- Pb3GeSe4 [Pm-3m]: PET-MAD-S 1.6 (machine-learned potential) VRH shear modulus G 24.98 GPa, VRH-averaged elastic modulus E 64.33 GPa, C$_{11}$ 120.7 GPa, C$_{12}$ 15.35 GPa, C$_{44}$ 14.38 GPa, ν$_{H}$ 0.287
- trigonal HfMoCN [#156]: SevenNet-l3i5 (machine-learned potential) VRH shear modulus G 118.0 GPa, VRH-averaged elastic modulus E 316.9 GPa, C$_{11}$ 469.8 GPa, C$_{12}$ 235.6 GPa, C$_{13}$ 274.0 GPa, C$_{33}$ 523.4 GPa
- Ti2CoNiSi2 [P21/m]: PBE VRH shear modulus G 101.6 GPa, VRH-averaged elastic modulus E 255.9 GPa
- hexagonal gallium mononitride: PBEsol VRH shear modulus G 108.2 GPa, VRH-averaged elastic modulus E 272.4 GPa, C$_{11}$ 346.0 GPa, C$_{12}$ 127.3 GPa, C$_{13}$ 91.62 GPa [measured: shear modulus 118 GPa, Young's modulus 294 GPa, C11 377 GPa (hexagonal, single crystal), C12 143 GPa (wurtzite), C13 106 GPa (single crystal, 300 K)]